| compound | symmetry | system | functional | remark | result | experiment |
|---|---|---|---|---|---|---|
| La3InTe6 | R3m | - | PET-OMAD-S+D3(BJ) (machine-learned potential) | - | lowest optical phonon at the zone centre (negative if imaginary) 12.21 cm⁻¹ | - |
| Tl4MnSnF12 | R-3m | - | PBEsol | - | lattice constant a 6.030 Å; lattice constant c 29.51 Å; density 6.534 g/cm³; mean distance to the nearest neighbour 2.141 Å; shortest distance from F to its first shell of neighbours 1.822 Å; longest distance from F to its first shell of neighbours 1.980 Å | - |
| Al3In3Se2S4 | P1 | - | PBEsol | doubtful: the gap is so narrow that the bands may be inverted | hole mass (harmonic mean over directions) 0.376 m_e | - |
| In2AsSb2P5 | I-4m2 | - | PBEsol | - | density of states within about 0.2 eV of the Fermi level 0.346 states/eV per atom | - |
| K3AsP2 | C2/c | - | PBEsol | doubtful | hole mass (harmonic mean over directions) 2.606 m_e | - |
| AuAgCl6 | P312, trigonal | +1.5% biaxial strain in the (0001) plane | PBEsol0 | doubtful | calculated band gap 1.78 eV | - |
| Ir2NiCuAl6 | Amm2 | at 2.5 GPa | PET-OMat-S (machine-learned potential) | - | volume 13.6 Å³ per atom | - |
| Au4MnTe4 | I-42m, tetragonal | - | AM05 | doubtful: it includes the strain energy of another functional's geometry | formation energy 0.04 eV per atom | - |
| RuSn2 | Fm-3m, cubic | - | r²SCAN | - | formation energy -0.03 eV per atom | - |
| Cu4FeAl5 | P4/mmm, tetragonal | - | HSE06 | - | calculated band gap 0.00 eV | - |
| SnSi2O6 | C222, orthorhombic | P2 order with 33% unlike pairs | r²SCAN | doubtful: a label or description may not fit the structure that was computed | calculated band gap 3.35 eV | - |
| PtCo3Al4 | Im-3m, cubic | - | LDA | - | calculated band gap 0.00 eV | - |
| Ti4CoSe8 | C2/m, monoclinic | - | r²SCAN | - | density of states within about 0.4 eV of the Fermi level 0.443 states/eV per atom; spin polarisation near the Fermi level -21.36 %; largest spin moment on one atom 1.912 μB | - |
| PbFI | - | two-dimensional structure, -1% uniaxial strain in its plane, at right angles to a shortest lattice vector | N12-SX | - | electron affinity 3.72 eV | - |
| SrCaInN | Cmcm, orthorhombic | - | r²SCAN+SOC | - | density of states within about 0.2 eV of the Fermi level 0.287 states/eV per atom | - |
| InBiTe | Pnma, orthorhombic | - | PBEsol | - | lattice constant a 17.13 Å; lattice constant b 4.459 Å; lattice constant c 5.219 Å; density 7.522 g/cm³; mean distance to the nearest neighbour 2.868 Å | - |
| Ta2Pt9Ni | P4/mmm, tetragonal | - | HSE06 | doubtful | volume 15.2 Å³ per atom | - |
| WTiSi3C5 | P3m1, trigonal | - | PBEsol | - | volume 11.3 Å³ per atom | - |
| CoAuSn6 | R-3 | - | HISS | - | density of states within about 0.2 eV of the Fermi level 0.380 states/eV per atom | - |
| WMoS3Se | - | sheet | HSE06 | doubtful | ionization energy 6.28 eV | - |
| Ga4Al3As7 | R3 | - | vdW-DF-C09 | doubtful: it includes the strain energy of another functional's geometry | formation energy -0.39 eV per atom | - |
| CaLaGaGe | Amm2, orthorhombic | - | r²SCAN | - | transverse speed of sound in a polycrystal 2.673 km/s; elastic Debye temperature 295.7 K | - |
| VSn3Se8 | P-3m1, trigonal | -1.5% biaxial strain in the (0001) plane | LDA | - | density of states within about 0.4 eV of the Fermi level 0.340 states/eV per atom; spin polarisation near the Fermi level 57.37 %; largest spin moment on one atom 1.395 μB | - |
| Rb2CaMgSb2 | P-4m2 | +0.5% uniaxial strain along [001] | HSE06 | - | calculated smallest direct gap 1.802 eV; energy relative to the unstrained cell 0.062 meV/atom; uniaxial stress, positive in tension 0.113 GPa | - |
| CaSn2Te3 | P-3m1, trigonal | - | mTASK | - | onset of strong absorption (10 per μm) 1.990 eV; reflectance at 589 nm 41.84 %; refractive index at 589 nm 4.594; extinction coefficient at 589 nm 0.550; refractive index at 193 nm 1.077; extinction coefficient at 193 nm 1.686 | - |
| LaLu2O4 | Cmcm | - | PBEsol | - | density of states within about 0.4 eV of the Fermi level 0.237 states/eV per atom; shear modulus (Hill average) 80.05 GPa; Young's modulus (Hill average) 205.4 GPa; Poisson's ratio (Hill average) 0.283; longitudinal speed of sound in a polycrystal 5.277 km/s; transverse speed of sound in a polycrystal 2.903 km/s | - |
| MnGa2 | P4/mmm, tetragonal | - | r²SCAN | - | lattice constant a 4.318 Å; lattice constant c 2.623 Å; density 6.601 g/cm³; mean distance to the nearest neighbour 2.526 Å | - |
| NpCuPO | P4/nmm, tetragonal | +1.6% uniaxial strain along [001] | PET-OMat-S (machine-learned potential) | - | volume 14.6 Å³ per atom | unstrained NpCuPO (P4/nmm): volume = 14.57 Å³/atom (100 K, diffraction) |
| NiAl2Se4 | C2/m, monoclinic | on the lattice of NiCo2Se4 | BEEF-vdW | - | density of states within about 0.2 eV of the Fermi level 0.416 states/eV per atom | - |
| Cs2LiRhF6 | Fm-3m, cubic | - | PET-MAD-S 1.6 (machine-learned potential) | without LO-TO splitting | highest zone-center phonon 480 cm⁻¹ | - |
| Nb4W2Mo3 | P-3m1 | -0.5% biaxial strain in the (0001) plane | mBEEF | doubtful | density of states within about 0.2 eV of the Fermi level 0.548 states/eV per atom | - |
| TiRh6Au2 | Immm, orthorhombic | - | r²SCAN | - | lattice constant a 3.853 Å; lattice constant b 8.271 Å; lattice constant c 8.284 Å; density 13.32 g/cm³; mean distance to the nearest neighbour 2.675 Å | - |